Formula; Space group; System; Theory; Result; observed
ordered W0.5Mo0.5S2; -; 2D slab; PBEsol; "a-axis length 3.144 Å; b-axis length 5.445 Å; mean distance to the closest neighbouring atom 2.394 Å; thickness d from the bottommost to the topmost atom 3.126 Å; smallest first-neighbour distance of molybdenum 2.393 Å; largest Mo–ligand distance in the first coordination shell 2.398 Å"; -
Si2GeO6; C2; +2.4% biaxial strain in the (001) plane; PBEsol; "a-axis length 8.864 Å; b-axis length 5.040 Å; c 5.473 Å; ρ_calc 3.054 g/cc; mean distance to the closest neighbouring atom 1.650 Å; smallest first-neighbour distance of germanium 1.759 Å"; -
Sr3Hf2ZrO9; P4/mmm; -; PBE; "a-axis length 4.150 Å; c 12.45 Å; ρ_calc 6.619 g/cc; mean distance to the closest neighbouring atom 2.243 Å"; -
BaSrTi2O6; P4/mmm; -; r2SCAN; "a-axis length 3.956 Å; c 7.909 Å; ρ_calc 5.589 g/cc; mean distance to the closest neighbouring atom 2.130 Å"; -
BiIn2SbTe6; R3m; +1% biaxial strain in the (001) plane; PBE+D3(BJ); "a-axis length 4.354 Å; c 57.79 Å; ρ_calc 6.963 g/cc; mean distance to the closest neighbouring atom 3.005 Å; smallest first-neighbour distance of indium 2.920 Å; largest In–ligand distance in the first coordination shell 3.129 Å"; -
sodium ferrite; C2/m; +1% biaxial strain in the (100) plane; PBE; "a-axis length 5.348 Å; b-axis length 3.043 Å; c 5.721 Å; ρ_calc 4.183 g/cc; mean distance to the closest neighbouring atom 2.139 Å; smallest first-neighbour distance of sodium 2.395 Å"; unstrained NaFeO2 (phase not stated): density 4.05 g/cm³
ordered In0.5Al0.5GaS3; Cm; -1.5% uniaxial strain along [010]; PBEsol; "a-axis length 15.83 Å; b-axis length 3.623 Å; c 7.060 Å; ρ_calc 3.966 g/cc; mean distance to the closest neighbouring atom 2.313 Å; smallest first-neighbour distance of aluminum 2.364 Å"; -
Fe4CoNi3; P4mm; -; PBEsol; "a-axis length 2.437 Å; c 14.50 Å; ρ_calc 8.840 g/cc; mean distance to the closest neighbouring atom 2.437 Å; smallest first-neighbour distance of iron 2.437 Å; largest Fe–ligand distance in the first coordination shell 2.579 Å"; -
La2CdPb; Amm2; -; PBE; "a-axis length 4.684 Å; b-axis length 4.698 Å; c 12.13 Å; ρ_calc 7.432 g/cc; mean distance to the closest neighbouring atom 3.233 Å"; -
nickel metavanadate; P-1; -2% uniaxial strain along [001]; PBEsol; "a-axis length 4.768 Å; b-axis length 7.091 Å; c 8.513 Å; ρ_calc 4.557 g/cc; mean distance to the closest neighbouring atom 1.726 Å; smallest first-neighbour distance of vanadium 1.627 Å"; NiV2O6 (P-1): a = 4.791, b = 7.13, c = 8.825 Å (powder X-ray diffraction, on the paper's own axes)
magnesium metasilicate; Cm; -; PBEsol; "a-axis length 12.18 Å; b-axis length 2.813 Å; c 5.988 Å; ρ_calc 3.366 g/cc; mean distance to the closest neighbouring atom 1.744 Å; β angle of the conventional unit cell 105.0 deg"; MgSiO3 (orthoenstatite, Pbca): density 3.209 g/cm³
ordered Mg0.2Zn0.8O; Cm; -2.4% biaxial strain in the (100) plane; PBE; "a-axis length 10.85 Å; b-axis length 3.198 Å; c 7.809 Å; ρ_calc 5.040 g/cc; mean distance to the closest neighbouring atom 1.979 Å; smallest first-neighbour distance of zinc 1.984 Å"; -
Mg2Ti3O8; P6_3mc; +0.75% uniaxial strain along [0001]; PBEsol; "a-axis length 5.895 Å; c 9.425 Å; ρ_calc 3.749 g/cc; mean distance to the closest neighbouring atom 1.947 Å; smallest first-neighbour distance of magnesium 1.958 Å; largest Mg–ligand distance in the first coordination shell 2.113 Å"; -
ordered Sn0.25Ge0.25Si0.5O2; P1; -; PBEsol; "a-axis length 5.037 Å; b-axis length 5.039 Å; c 7.303 Å; ρ_calc 3.364 g/cc; mean distance to the closest neighbouring atom 1.684 Å; smallest first-neighbour distance of oxygen 1.619 Å"; -
Mn2Rh2SbBi3; Pm; -; PBE; "a-axis length 5.406 Å; b-axis length 4.346 Å; c 7.546 Å; ρ_calc 9.971 g/cc; mean distance to the closest neighbouring atom 2.728 Å; β angle of the conventional unit cell 90.00 deg"; -
L10 NiZn; P4/mmm; -0.5% uniaxial strain along [110]; PBE; "a-axis length 2.707 Å; c 3.298 Å; ρ_calc 8.524 g/cc; mean distance to the closest neighbouring atom 2.524 Å; smallest first-neighbour distance of zinc 2.524 Å; largest Zn–ligand distance in the first coordination shell 2.707 Å"; unstrained NiZn (L1_0, P4/mmm): a = 2.76, c = 3.22 Å (small primitive tetragonal cell)
Mo2VReS8; Pmm2; +2.4% biaxial strain in the (010) plane; r²SCAN+D3(BJ); "a-axis length 3.260 Å; b-axis length 11.83 Å; c 5.620 Å; ρ_calc 5.252 g/cc; mean distance to the closest neighbouring atom 2.383 Å; smallest first-neighbour distance of molybdenum 2.402 Å"; -
KTl6VO6; R-3m; -; PBE+U; "a-axis length 10.53 Å; c 10.31 Å"; -
bismuth monotelluride; R-3m; +0.75% biaxial strain in the (0001) plane; PBEsol; "a-axis length 4.816 Å; c 9.541 Å; ρ_calc 8.749 g/cc; mean distance to the closest neighbouring atom 3.203 Å; smallest first-neighbour distance of tellurium 3.203 Å; largest Te–ligand distance in the first coordination shell 3.203 Å"; unstrained BiTe (tsumoite, P-3m1): density 8.23 g/cm³ (calculated from X-ray cell)
YScIn2N4; C2/m; -; PBE; "a-axis length 10.83 Å; b-axis length 3.362 Å; c 5.844 Å; ρ_calc 6.655 g/cc; mean distance to the closest neighbouring atom 2.316 Å"; -
LaYLu2O6; Pm; -; PBE; "a-axis length 5.925 Å; b-axis length 3.664 Å; c 6.543 Å; ρ_calc 7.879 g/cc; mean distance to the closest neighbouring atom 2.253 Å; β angle of the conventional unit cell 91.04 deg"; -
ZnZrH6; R-3m; -; PBEsol; "a-axis length 3.345 Å; c 16.51 Å; ρ_calc 5.064 g/cc; mean distance to the closest neighbouring atom 1.874 Å; smallest first-neighbour distance of zinc 1.724 Å; largest Zn–ligand distance in the first coordination shell 1.724 Å"; -
tungsten digermanide; I4/mmm; -1.5% uniaxial strain along [001]; PBEsol; "a-axis length 3.316 Å; c 8.072 Å; ρ_calc 12.31 g/cc; mean distance to the closest neighbouring atom 2.655 Å; smallest first-neighbour distance of tungsten 2.690 Å; largest W–ligand distance in the first coordination shell 2.717 Å"; "WGe2 (MoSi2 type, I4/mmm): a = 3.337, c = 8.276 Å (W-rich limit of homogeneity range, quenched from 77 kbar synthesis, X-ray powder diffraction); unstrained WGe2 (MoSi2 type, I4/mmm): density 12.1 g/cm³ (X-ray density, Ge-rich limit of homogeneity range, X-ray powder diffraction)"
Hf2ZrTiO8; Pmm2; at 3 GPa; r2SCAN; "a-axis length 3.515 Å; b-axis length 7.043 Å; c 5.158 Å; ρ_calc 8.116 g/cc; mean distance to the closest neighbouring atom 1.991 Å; smallest first-neighbour distance of titanium 1.922 Å"; -
ordered TiGe0.25Si1.75; C2; -1.5% uniaxial strain along [001]; PBEsol; "a-axis length 4.806 Å; b-axis length 8.232 Å; c 8.403 Å; ρ_calc 4.602 g/cc; mean distance to the closest neighbouring atom 2.501 Å; smallest first-neighbour distance of silicon 2.473 Å"; -
CdCoO2; R-3m; +1.2% biaxial strain in the (0001) plane; PBEsol; "a-axis length 3.102 Å; c 15.88 Å; ρ_calc 7.658 g/cc; mean distance to the closest neighbouring atom 2.180 Å; smallest first-neighbour distance of oxygen 2.129 Å; largest O–ligand distance in the first coordination shell 2.333 Å"; -
h-boron nitride; P6_3/mmc; -1.6% uniaxial strain along [1-100]; rev-vdW-DF2; "a-axis length 2.482 Å; c 6.541 Å; ρ_calc 2.338 g/cc; mean distance to the closest neighbouring atom 1.432 Å; smallest first-neighbour distance of nitrogen 1.432 Å; largest N–ligand distance in the first coordination shell 1.444 Å"; "unstrained BN (hexagonal, P63/mmc): density 2.25 g/cm³ (theoretical); unstrained BN (hexagonal, graphite-type, P63/mmc): a = 2.504, c = 6.6 Å"
ordered InP0.5As0.5; P-4m2; +0.75% biaxial strain in the (001) plane; PBEsol; "a-axis length 4.255 Å; c 5.919 Å; ρ_calc 5.199 g/cc; mean distance to the closest neighbouring atom 2.578 Å; smallest first-neighbour distance of phosphorus 2.564 Å; largest P–ligand distance in the first coordination shell 2.564 Å"; -
La2YAl3O9; Cmmm; -; PBE; "a-axis length 5.347 Å; b-axis length 16.03 Å; c 3.778 Å; ρ_calc 6.069 g/cc; mean distance to the closest neighbouring atom 2.037 Å"; -
Sb2AsPO10; C2; -1.5% uniaxial strain along [001]; PBE; "a-axis length 6.843 Å; b-axis length 8.496 Å; c 7.081 Å; ρ_calc 4.539 g/cc; mean distance to the closest neighbouring atom 1.719 Å; smallest first-neighbour distance of phosphorus 1.553 Å"; -
Eu2Rh4Pt3In16; Cmmm; -; PBE+U; "a-axis length 12.35 Å; b-axis length 20.37 Å; c 4.501 Å"; -
GaB2N2As; P3m1; -; PBEsol; "a-axis length 3.076 Å; c 7.572 Å; ρ_calc 5.198 g/cc; mean distance to the closest neighbouring atom 1.774 Å; smallest first-neighbour distance of boron 1.548 Å; largest B–ligand distance in the first coordination shell 2.050 Å"; -